| crystal | symmetry | system | functional | remark | result | experiment |
|---|---|---|---|---|---|---|
| HfZr2NbO8 | I-4 | -2% uniaxial strain along [001] | PBE | doubtful | density of states within about 0.4 eV of the Fermi energy 0.327 states/eV per atom | - |
| Ba2YInSe5 | Cmc2_1 | - | HSE06@PBE | - | computed lowest direct band-gap energy E_dir 2.005 eV | band gap 2.31 eV (powder, diffuse reflectance) |
| Zn2SiGeN4 | Pc | (001)-plane biaxial strain: -2% | MACE-MPA-0 (machine-learned potential) | - | mean atomic volume 11 Å^3/atom | - |
| antifluorite dilithium telluride | Fm-3m | at 1.5 gigapascals | PBEsol | - | mean atomic volume 21 Å^3/atom | Li2Te (Fm-3m) at ambient pressure: volume 22.93 Å³/atom (diffraction) |
| Ti2Ni2GeSi | P21/m | -1% biaxial strain in the (010) plane | r²SCAN | doubtful: the average over energy may be far from the value at the Fermi level itself, and can even change the other way | density of states within about 0.4 eV of the Fermi energy 0.489 states/eV per atom | - |
| Pd6GeSi2 | P-62m | - | PBE | - | mean atomic volume 15 Å^3/atom | - |
| rock-salt lead(II) selenide | Fm-3m | relaxed from R3m | GFN1-xTB (tight binding) | - | mean atomic volume 26 Å^3/atom | volume 28.67 Å³/atom (298 K, diffraction) |
| rock-salt LiBr | Fm-3m | - | PET-OMAD-S+D3(BJ) (machine-learned potential) | - | modulus of rigidity (Hill average) 22.37 GPa; VRH Young's modulus 53.98 GPa; elastic stiffness constant C11 62.59 GPa; elastic stiffness constant C12 14.64 GPa; elastic stiffness constant C44 21.36 GPa; Voigt-Reuss-Hill Poisson ratio ν_VRH 0.206 | shear modulus 15.02 GPa (NaCl structure, polycrystal, 298 K, Voigt-Reuss-Hill average of single-crystal constants, from single-crystal elastic constants), Young's modulus 37.67 GPa (NaCl structure, polycrystal, 298 K, Voigt-Reuss-Hill average of single-crystal constants, from single-crystal elastic constants), C11 39.4 GPa (single crystal, 298 K), C12 18.8 GPa (single crystal, 298 K), C44 18.85 GPa (300 K), Poisson's ratio 0.256 (298 K, isotropic value quoted from compiled elastic data) |
| IrCo3 | Pm-3m | - | PBE | - | density of states within about 0.2 eV of the Fermi energy 1.428 states/eV per atom; spin polarization P close to the Fermi level -28.50 %; maximum local spin moment 1.499 Bohr magnetons | - |
| VGe3 | Pm-3n | +0.8% uniaxial strain along [111] | SCAN | doubtful | strain energy -0.010 meV per atom; applied uniaxial stress (σ > 0 for tension) 0.097 GPa | - |
| monoclinic InGaO3 | C2/m | (001)-plane biaxial strain: +1.5% | PET-OMat-S+D3(BJ) (machine-learned potential) | - | mean atomic volume 13 Å^3/atom | unstrained InGaO3 (P63/mmc): volume 11.42 Å³/atom (diffraction) |
| BAlAsSb | R3m | - | PET-OMAD-S (machine-learned potential) | - | mean atomic volume 20 Å^3/atom | - |
| ScBiSe2Te | - | ultrathin sheet | HSE06 | - | computed lowest direct band-gap energy E_dir 1.243 eV | - |
| CdZnS2 | P3m1 | - | PBEsol+U | - | computed lowest direct band-gap energy E_dir 1.496 eV | - |
| SnBiSbTe4 | - | ultrathin sheet, both in-plane lattice constants changed by -1.5% | PBE0@PBE | - | ionization energy 5.2 eV | - |
| Ga3AlO6 | R3 | +1.5% biaxial strain in the (0001) plane | GFN1-xTB (tight binding) | - | mean atomic volume 11 Å^3/atom | - |
| SnSi3 | P3m1 | uniaxial [1-100] strain of +3.6%, laterally clamped | GFN1-xTB (tight binding) | - | strain energy 10.80 meV per atom; applied uniaxial stress (σ > 0 for tension) 3.881 GPa | - |
| Sc5GaN6 | C2/m | - | PET-OMat-S (machine-learned potential) | - | compression modulus 192 GPa | - |
| cubic spinel copper(II) chromite | - | - | LDA | - | net magnetic moment μ 0.7 μB per atom | CuCr2O4 (spinel): saturation moment per atom 0.071 μB |
| rutile stannic oxide | P4_2/mnm | - | LDA | - | computed band gap 1.1 eV | band gap 3.5 eV (approximate) |
| BaHfInSi2 | Cmmm | at 0.5 GPa | r²SCAN | - | density of states within about 0.2 eV of the Fermi energy 0.348 states/eV per atom | - |
| Pt3GeSi | Cmcm | - | PBE | - | E_form -0.5 eV/atom | - |
| VFe2Si | Fm-3m | at the lattice parameters of MnFe2Si | WC | - | density of states within about 0.2 eV of the Fermi energy 0.922 states/eV per atom; mean magnitude of the group velocity on the Fermi surface 1.657 10⁵ m/s; spin polarization P close to the Fermi level 80.20 %; maximum local spin moment 0.439 Bohr magnetons | - |
| Mo6NiTe8 | R-3 | - | LDA | doubtful: it includes the strain energy of another functional's geometry | E_form -0.1 eV/atom | - |
| cubic PbZrO3 | Pm-3m | - | PBEsol+U+SOC | - | mean atomic volume 14 Å^3/atom | PbZrO3 (Pbam): volume 14.25 Å³/atom (300 K, diffraction) |
| MnSnTe3 | R3 | - | PBE | - | E_form -0.1 eV/atom | - |
| BaSrFeBiO6 | F-43m | - | LDA | not the ground state | maximum local spin moment 2.469 Bohr magnetons | - |
| HfSiO4 | P63mc | - | r²SCAN | - | electron band mass 0.64 mₑ | - |
| Hg5ZnSSe5 | Pm | - | PET-OMat-S (machine-learned potential) | - | mean atomic volume 29 Å^3/atom | - |
| zinc-blende gallium(III) arsenide | F-43m | (001)-plane biaxial strain: +1.5% | revPBE | - | minimum optical phonon frequency ω_min at the Γ point (imaginary modes negative) 245.1 cm⁻¹ | - |
| AuGaTe2 | P-3m1 | - | LDA | - | mean atomic volume 24 Å^3/atom | - |
| SnSi7 | Cm | - | GFN1-xTB (tight binding) | - | mean atomic volume 23 Å^3/atom | - |